Simulation summary

Crystal & Symmetry & System & Theory & Remark & Calculated direct band gap [eV] & measured \\
\hline
SrGeTeO$_{6}$ & P312, No. 149 & - & HSE06@PBE & - & 5.285 & - \\
ordered Sc$_{0.5}$Al$_{0.5}$N & P4/mmm, No. 123 & +0.8% equibiaxial strain in (110) & GW (G0W0@PBEsol) & - & 1.849 & - \\
ordered Sn$_{0.25}$Si$_{0.75}$O$_{2}$ & P3, No. 143 & - & DFT-LDA & - & 3.341 & - \\
ordered In$_{0.25}$Al$_{0.25}$Ga$_{0.5}$P & Cm, No. 8 & - & PBE0@PBE & - & 2.643 & - \\
ordered In$_{0.5}$Ga$_{0.5}$Se$_{0.75}$Te$_{0.25}$ & P3m1, No. 156 & -1.6% equibiaxial strain in (0001) & PBE0@PBE & - & 1.913 & - \\
4H-SiC & - & relaxed from P63mc polymorph 2 & DFT-LDA & - & 3.317 & SiC (cubic, F-43m): smallest direct gap 6.0 eV (300 K) \\
ordered ScIn$_{0.5}$Ga$_{0.5}$O$_{3}$ & R3, No. 146 & - & HSE06 hybrid DFT & - & 5.178 & - \\
NaSbF$_{4}$ & R$\bar{3}$m, No. 166 & - & DFT (PBE) & - & 3.699 & - \\
ZnPb$_{3}$Se$_{4}$ & R$\bar{3}$m, No. 166 & - & DFT-LDA & doubtful: the gap is so narrow that the bands may be crossed or inverted & 0.141 & - \\
α-SnCsBr$_{3}$ & - & - & DFT (PBEsol) & - & 0.232 & - \\
Ag$_{3}$AsO$_{3}$ & R3c, No. 161 & +2% equibiaxial strain in (0001) & PBE0@PBE & - & 3.904 & - \\
TlI & Fm-3m & +1% biaxial strain in the (001) plane & HSE06@PBE & - & 2.777 & unstrained TlI (Cmcm): band gap 2.87 eV (single crystal, 2 K, polarised reflectance) \\